Compound	Space group	Case	Functional	Remark	Result	lab value
MnInScSe₃	Cmcm, orthorhombic	(110) face, film 3.7 angstroms in thickness	HSE	not the ground state; doubtful	electron affinity 3.6 eV	-
Cu3Au-type SnPt₃	-	Co on the Pt site, site fraction 1/24	HSE	-	electronic DOS in a window of about ±0.4 eV centered on the Fermi energy 0.215 states/eV per atom; spin polarization near the Fermi level -17.09 %; largest local spin magnetic moment μ_spin 2.430 Bohr magnetons	-
Ni₃PdLaB	P6/mmm, hexagonal	Mn on the Ni site, site fraction 1/18	r²SCAN	-	substitutional energy 0.6 eV	-
Sn₄Ir₃	R3̄m, rhombohedral	-	optPBE-vdW	doubtful: it includes the strain energy of another functional's geometry	E_form -0.2 eV per atom	-
GaNiLa	P6₃/mmc, hexagonal	-	r²SCAN	-	volume per atom 21 Å3/atom	GaNiLa (P21/c): volume 20.64 Å³/atom (diffraction)
Zr₂SbP	P6₃/mmc, hexagonal	Sc on the Zr site, site fraction 1/16	HSE	-	electronic DOS in a window of about ±0.4 eV centered on the Fermi energy 0.291 states/eV per atom	-
Pd₂MgSb	Fm3̄m, cubic	-	r2SCAN+SOC	-	E_form -0.6 eV per atom	-
MnAu12Ag3	P4/mmm	neutral Au vacancy (site 2 of 5), 32-atom cell	r²SCAN	doubtful	electronic DOS in a window of about ±0.4 eV centered on the Fermi energy 0.315 states/eV per atom	-
HfPdAu2	Pmmn	(001) surface, 10.0 Å film	r²SCAN	-	average nearest-neighbour interatomic distance 2.813 Å; slab thickness between the outermost nuclei 8.310 Å; shortest nearest-neighbor distance 2.776 Å	-
AlB₄P₃As₂	R3m, rhombohedral	neutral Al-site vacancy, supercell size: 70 atoms	GGA-PBEsol	-	theoretical occupied-unoccupied gap 0.000 eV	-
Cu₂PtCo₂	Immm, orthorhombic	-	optPBE-vdW	-	net spin moment 0.7 μB per atom	-
BiAlPt₂Zr₂	I4̄2d, tetragonal	-	PET-OMat-S+D3(BJ) (machine-learned potential)	without LO-TO splitting	top zone-centre optical mode 313 1/cm	-
Hg₃CdSe₄	Pmn2₁, orthorhombic	I on the Se site (site 1 of 3), site fraction 1/16	vdW-DF2	doubtful: it includes the strain energy of another functional's geometry	substitutional energy -0.4 eV	-
Sn₃La₃Ca₂	P6₃/mcm, hexagonal	neutral La-site vacancy, supercell size: 32 atoms	optPBE-vdW	-	electronic DOS in a window of about ±0.4 eV centered on the Fermi energy 0.505 states/eV per atom	-
GaRu₂W	P4/mmm, tetragonal	(110) face, film 6.3 angstroms in thickness	TM	-	electronic DOS in a window of about ±0.2 eV centered on the Fermi energy 0.897 states/eV per atom	-
Mn₃NaO₆	C2/m, monoclinic	-	SOGGA	-	theoretical E_g 0.0 eV	-
CdHgTe2	Pnma	(001) surface, 18.0 Å film	TASK	-	electron affinity 3.6 eV	-
CrRh2Se4	P-1	-	r²SCAN	-	electronic DOS in a window of about ±0.4 eV centered on the Fermi energy 0.343 states/eV per atom; largest local spin magnetic moment μ_spin 3.341 Bohr magnetons	-
PbSrSe₂	R3̄m, rhombohedral	(112̄0) face, film 6.5 angstroms in thickness	r²SCAN	-	IP 4.0 eV	-
strontium nickelate	Pnma, orthorhombic	(001) face, film 8.0 angstroms in thickness	HISS	doubtful: this k-mesh is coarse for a metal	vacuum work function 5.8 eV	-
Fe3Ni4Pd	Cmmm	-	EAM (force field)	-	polycrystalline transverse sound velocity 2.339 km s⁻¹; θ_D^el 344.3 K	-
InCrO3	R-3	neutral In-on-Cr antisite, 40-atom cell	DD-r2SCANH	-	theoretical largest energy gap near the Fermi level 3.646 eV; theoretical occupied-unoccupied gap 3.646 eV; total magnetization of the cell 21 Bohr magnetons; largest local spin magnetic moment μ_spin 2.899 Bohr magnetons	-
Al₂Ga₆P₅Sb₃	R3m, rhombohedral	neutral antisite P on the Al sublattice (site 2 of 2), 48-atom supercell, referenced to the pure elements	r²SCAN	-	formation enthalpy 2.1 eV	-
Co4ZnAl5	P4/mmm	(110) surface, 8.0 Å film	r²SCAN	-	average nearest-neighbour interatomic distance 2.425 Å; slab thickness between the outermost nuclei 6.434 Å; shortest nearest-neighbor distance 2.338 Å	-
AgPSe	Pnma	(100) surface, 6.1 Å film	HISS+SOC	doubtful	theoretical smallest valence-to-conduction band gap at the same k-point 0.393 eV	-
CaIrO3-type magnesium metasilicate	-	Se on the Mg site, 16.7% Se substitution	HISS	-	theoretical largest energy gap near the Fermi level 4.511 eV; theoretical occupied-unoccupied gap 4.511 eV	undoped MgSiO3 (enstatite, Pbca): band gap 8.8 eV (300 K, normal-incidence specular reflectance)
Hf2PtS3Se3	-	Bi substituting for Se (site 1 of 3) in a sheet, 1 in 9	MS1	doubtful	total magnetization of the cell 0.333 Bohr magnetons; largest local spin magnetic moment μ_spin 0.080 Bohr magnetons	-
Ge₁₁SiC₄	Pm, monoclinic	neutral native Si interstitial, supercell size: 48 atoms	HSE	-	theoretical occupied-unoccupied gap 0.000 eV	-
Ga₇P₃As₃Sb	R3m, rhombohedral	In on the Ga site (site 5 of 7), site fraction 1/21	GGA-PBEsol	doubtful: it relaxed to a cell whose proportions differ from the given one's by over 8%	substitutional energy 0.3 eV	-
TiZrS₂Se₂	P2/m, monoclinic	atomically thin sheet, 1 monolayer	HSE06+D3(BJ)	-	theoretical smallest valence-to-conduction band gap at the same k-point 0.741 eV	-
Mo₂WNbSe₈	Imm2, orthorhombic	neutral Se-site vacancy (site 4 of 4), supercell size: 24 atoms	GFN1-xTB (tight binding)	doubtful: the cells may differ in a second way, such as a distortion that only some of them made, so their differences needn't come from the stated change	electronic DOS in a window of about ±0.4 eV centered on the Fermi energy 0.256 states/eV per atom	-
Sc₇Cl₁₂	R3̄, rhombohedral	Zr on the Sc site (6-fold site), site fraction 1/14	SCAN	doubtful: it includes the strain energy of another functional's geometry	substitutional energy 1.4 eV	-